Computed values

Crystal & Space group & Case & Theory & Remark & Result & measured \\
\hline
YSc2Al2N5 & R-3m & - & PET-MAD-S 1.6 (machine-learned potential) & without LO-TO splitting & maximum zone-center phonon frequency (no LO-TO splitting) 737 1/cm & - \\
WMoSe2Te2 & P-6m2 & - & rev-vdW-DF2 & - & a 3.412 angstrom; cell length c 13.61 angstrom; ρ 8.384 g/cm^3; average nearest-neighbor distance 2.640 angstrom & - \\
AlO₆Sc₃ & R3 & - & HSE06 hybrid DFT & - & calculated smallest direct gap 6.333 eV & - \\
Zr2GeSiO8 & I-4 & - & DFT-LDA & - & formation energy from the elements -3.22 eV/atom & - \\
Co₇Sc₆Tl₁₆ & I4/mmm & - & GGA-PBE & - & maximum spin magnetic moment on a single atom 1.510 Bohr magnetons & - \\
LiOH & P4/nmm & +0.75% uniaxial strain along [100] & MACE-MPA-0+D3(BJ) (machine-learned potential) & - & volume 8.9 Å³ per atom & unstrained LiOH (P4/nmm): volume = 9.08 Å³/atom (diffraction) \\
HfO₆RuSr₂ & C2/m & - & DFT-LDA & doubtful: it includes the strain energy of another functional's geometry & formation energy from the elements -2.96 eV/atom & - \\
BaO₉Sn₃Sr₂ & P4/mmm & - & r2SCAN meta-GGA & - & electron effective mass m* 0.22 mₑ & - \\
NiCO3 & R-3c & +2% uniaxial strain along [11-20] & r2SCAN meta-GGA & - & average lateral strain -0.611 % & - \\
high quartz (O₂Si) & - & shear strain of +0.75% between the [11̄00] and [112̄0] directions & GGA-PBEsol & - & E(ε) − E(0) 0.133 meV/atom; τ 0.414 GPa & - \\
ZrNbTi2O8 & C222 & - & revPBE & doubtful: it includes the strain energy of another functional's geometry & formation energy from the elements -2.91 eV/atom & - \\
Eu₂I₂O & Ibam & - & PBE+U & - & formation energy from the elements -2.42 eV/atom & - \\
Ge₂SbScSe₅ & P3m1 & -2.25% isotropic strain within the (0001) plane & r²SCANh & - & calculated smallest direct gap 1.145 eV & - \\
Br₄GaLi & Cmmm & at the lattice parameters of LiAlBr₄ & DFT-LDA & - & direction-averaged hole mass m_h (harmonic mean) 0.949 mₑ & - \\
C₃Y₂ & I4̄3d & - & PET-OMat-S (machine-learned potential) & - & volume 14.0 Å³ per atom & - \\
CsCl-type CsI & - & - & HSE06@PBE & - & calculated bandgap 4.94 eV & band gap = 6.2 eV \\
GeMgO₄Zn₂ & Cm & - & GGA-PBEsol & - & formation energy from the elements -1.61 eV/atom & - \\
CsKCa2P2 & Pmmm & - & GGA-PBEsol & - & a 3.978 angstrom; b-axis lattice constant 6.387 angstrom; cell length c 8.220 angstrom; ρ 2.497 g/cm^3; average nearest-neighbor distance 3.059 angstrom & - \\
H₂OTi & P4/mmm & - & GGA-PBE & - & calculated bandgap 0.15 eV & - \\
cubic perovskite MgO₃Sn & - & - & optB88-vdW & - & Poisson's ratio (Voigt–Reuss–Hill average) 0.281; speed of sound (longitudinal, polycrystalline) 7.049 km/s; transverse wave speed c_T in a polycrystalline solid 3.892 km/s; Debye temperature (elastic) 547.5 K & - \\
Ba₂Se₃Sn₂Te₃ & P6̄m2 & - & GGA-PBE & - & volume 33.4 Å³ per atom & - \\
cubic perovskite O₃SrTi & - & at the lattice parameters of BaTiO₃ & HSE06 hybrid DFT & - & calculated bandgap 3.08 eV & unstrained O3SrTi (Pm-3m): band gap = 3.2 eV (298 K) \\
B₅N₂Sb₃ & Imm2 & - & DFT-LDA & - & density of electronic states g(E) within roughly 0.2 eV on either side of the Fermi level 0.100 states/eV per atom & - \\
TaTe₄W & - & sheet & GGA-PBEsol & - & average nearest-neighbor distance 2.727 angstrom; geometric thickness (center to center of the outermost atoms) 3.820 angstrom; a 3.535 angstrom; b-axis lattice constant 6.128 angstrom; avg. NN distance at the Te site (3 neighbors) 2.749 angstrom & - \\
CoGe₂O₇Pb & Cmcm & - & PBE+U & - & formation energy from the elements -1.62 eV/atom & - \\
CrMo₂N₄W & P3m1 & - & PET-OMat-S (machine-learned potential) & without LO-TO splitting & maximum zone-center phonon frequency (no LO-TO splitting) 578 1/cm & - \\
AsB & - & sheet & PBEsol0 & - & calculated smallest direct gap 1.766 eV & - \\
half-Heusler NiSiTi & - & - & PET-OMat-S (machine-learned potential) & - & speed of sound (longitudinal, polycrystalline) 7.097 km/s; transverse wave speed c_T in a polycrystalline solid 4.186 km/s; Debye temperature (elastic) 566.8 K & - \\
Ag₃Ni₃Sn₂ & P4mm & at 4 GPa & MACE-MPA-0 (machine-learned potential) & - & volume 15.5 Å³ per atom & - \\
A15 AuZr₃ & - & - & GGA-PBEsol & without LO-TO splitting & maximum zone-center phonon frequency (no LO-TO splitting) 242 1/cm & - \\
Mo₂P₄ReTa & Pmm2 & - & GGA-PBE & - & ρ 9.586 g/cm^3; average nearest-neighbor distance 2.466 angstrom; a 3.198 angstrom; b-axis lattice constant 3.255 angstrom; cell length c 11.37 angstrom; avg. NN distance at the Re site (6 neighbors) 2.473 angstrom & - \\
BaCl₂F₂Mg & R3̄m & - & PET-MAD-S 1.6 (machine-learned potential) & without LO-TO splitting & maximum zone-center phonon frequency (no LO-TO splitting) 344 1/cm & - \\